First-principles data

| Crystal | Space group | Case | lab value | Theory | Volume [Å³/atom] |
|---|---|---|---|---|---|
| ordered Cd0.5Zn0.5Pd | No. 225 | - | - | MACE-MPA-0 (machine-learned potential) | 16.1 |
| Cu4ZnHgSn2Se6Te2 | Cm | +1.5% uniaxial strain along [010] | - | PET-OMAD-S (machine-learned potential) | 24.8 |
| Pt2NiAl3 | No. 115 | - | - | DFT-r2SCAN | 16.5 |
| Ta7W | No. 65 | - | - | DFT-r2SCAN | 17.8 |
| Ge5Si8C | No. 160 | (0001) biaxial strain, ε = -2% | - | DFT-PBEsol | 19.0 |
| Ru | No. 223 | - | Ru (P63/mmc): volume = 13.55 Å³/atom (diffraction) | PET-OMat-S (machine-learned potential) | 14.2 |
| C4H5IN2O | No. 2 | (010) biaxial strain, ε = -3% | unstrained C4H5IN2O (P-1): volume = 12.42 Å³/atom (296 K, diffraction) | HSE06+D3 | 11.8 |
| Cr3Hf2Ta3C8 | P2/m | +4.5% uniaxial strain along [001] | - | DFT-PBEsol | 10.6 |
| Sr2BiI | No. 166 | - | - | MACE-MPA-0 (machine-learned potential) | 41.4 |
| LaNiRhSn2 | No. 129 | - | - | TM | 20.4 |
| Fe6AlSnC2 | No. 225 | - | - | DFT-r2SCAN | 11.3 |
| NaInGeS4 | No. 82 | - | - | DFT-PBEsol | 26.2 |